DFT results

## Br1 Ge2 P1, two-dimensional crystal, uniaxial strain of -2.4% parallel to the shortest primitive vector
DFT-PBE results
in-plane lateral strain: 0.799 %

## Br4 Cr2 Fe1 In1 O4, two-dimensional crystal
DFT-PBE results
remark: not the ground state
work function: 5.7 eV

## Hf1 S5 W1 (I4mm), at 2 GPa
PET-OMAD-S (machine-learned potential) results
volume per atom: 32 Å^3/atom

## Ba2 O6 Sb1 Yb1 (Fm-3m)
MACE-MPA-0+D3(BJ) (machine-learned potential) results
E_f: -2.7 eV atom⁻¹

## Mo1 O6 W1 (Cmm2)
DFT-PBEsol results
remark: without LO-TO splitting
top zone-centre optical mode: 1022 1/cm

## Co4 Ni1 Rh1 (P3m1), under uniaxial strain of +2.25% in the [1-100] direction
DFT-PBEsol results
cell length a: 2.555 Å
c: 12.07 Å
mass per unit volume: 9.822 g cm⁻³
mean nearest-neighbour (NN) spacing: 2.444 Å
shortest Rh–neighbor distance in the first coordination shell: 2.498 Å
longest center-to-vertex distance in the Rh coordination polyhedron: 2.593 Å

## LaZrBr2 (R3m)
LDA (VWN) results
remark: doubtful: the average over energy may be far from the value at the Fermi level itself, and can even change the other way
density of states within about 0.2 eV of the Fermi energy: 1.149 states/eV per atom

## Ag1 F3 Li2 (Immm), at 4.5 GPa
r²SCAN+D3(BJ) results
conduction-band effective mass: 0.71 mₑ

## Ge2 O5 Sb2 (P-3m1)
PW91 results
calculated VBM–CBM gap: 0.0 eV

## fluorite-type CoSi2, (001) biaxial strain, ε_∥ = -4.5%, ε_⊥ = 0
AM05 results
lowest optical phonon frequency at Γ (imaginary shown as negative): 387.6 1/cm

## Ag1 Al1 S1 Se1 (Cc)
PBE0@PBE results
calculated VBM–CBM gap: 3.4 eV

## cubic BaCl2 (Fm-3m)
PBE+D3(BJ) results
volume per atom: 33 Å^3/atom
experiment: volume 32.95 Å³/atom (diffraction)

## hexagonal La2O3, +3% [11-20] uniaxial strain, lateral dimensions fixed
MACE-MPA-0 (machine-learned potential) results
strain energy E_s: 7.936 meV atom⁻¹
uniaxial tensile stress (negative in compression): 4.968 GPa

## Ba1 Ge1 O2 S1 (P4/mmm), in the unit cell of BaTiO2S
DFT-PBEsol results
mean nearest-neighbour (NN) spacing: 2.279 Å
average distance from the Ge site to its 4 nearest neighbors: 2.042 Å

## CuPt-ordered InGaAs2 (R3m), biaxially strained by +3.6% in the (0001) plane
PET-OMat-S (machine-learned potential) results
lowest optical phonon frequency at Γ (imaginary shown as negative): 45.67 1/cm

## N1 Sc1 (P63/mmc), biaxially strained by +1.5% in the (0001) plane
DFT (LDA) results
out-of-plane strain ε_⊥ for the (0001) orientation: -0.659 %